* Si2TiW (space group P-6m2): GGA-PBEsol (remark: without LO-TO splitting) maximum zone-center phonon frequency (no LO-TO splitting) 424 cm-1
* InNbO6Pb2 (space group P4/mmm): PET-MAD-S 1.6 (machine-learned potential) (remark: without LO-TO splitting) maximum zone-center phonon frequency (no LO-TO splitting) 760 cm-1
* In3Al2BN6 (space group P31m), +0.5% uniaxial strain along [0001]: GGA-PBE minimum optical phonon frequency ω_min at the Γ point (imaginary modes negative) 136.0 cm-1
* GeSiW2 (space group C2/m): WC average DOS within approximately ±0.2 eV of the Fermi level 0.676 states/eV per atom, average band velocity magnitude at E_F 6.524 10⁵ m/s
* Al3AsGa3P5 (space group Pmm2), uniaxial strain ∥ [100]: -0.5%: GGA-PBE (remark: doubtful) average electron effective mass 0.19 mₑ
* CuMgZn (space group Imma), +0.8% (001) biaxial strain: GGA-PBEsol calculated energy band gap 0.00 eV
* AsBrZn2 (space group P3m1): PET-OMat-S (machine-learned potential) ΔE_f -0.41 eV per atom
* GeSb2Te4, sheet: GGA-PBEsol E_vac − E_VBM 4.85 eV
* C7Ge5 (space group P3m1): r2SCAN+rVV10 volume 11.3 Å3/atom
* Al4AsPSb2 (space group P3m1): GGA-PBEsol ΔE_f -0.24 eV per atom
* In2BiSbS4 (space group C2/m): GGA-PBEsol mean In-site bond distance (CN = 6) 2.982 Å
* NbO4Y (space group P21/c), uniaxial strain ∥ [001]: -2.4%: GGA-PBE calculated minimum direct energy gap 2.244 eV [lab value: NbO4Y (C2/c): optical gap 4.4 eV (at an unstated temperature, from Tauc plots of transmittance, on a single crystal)]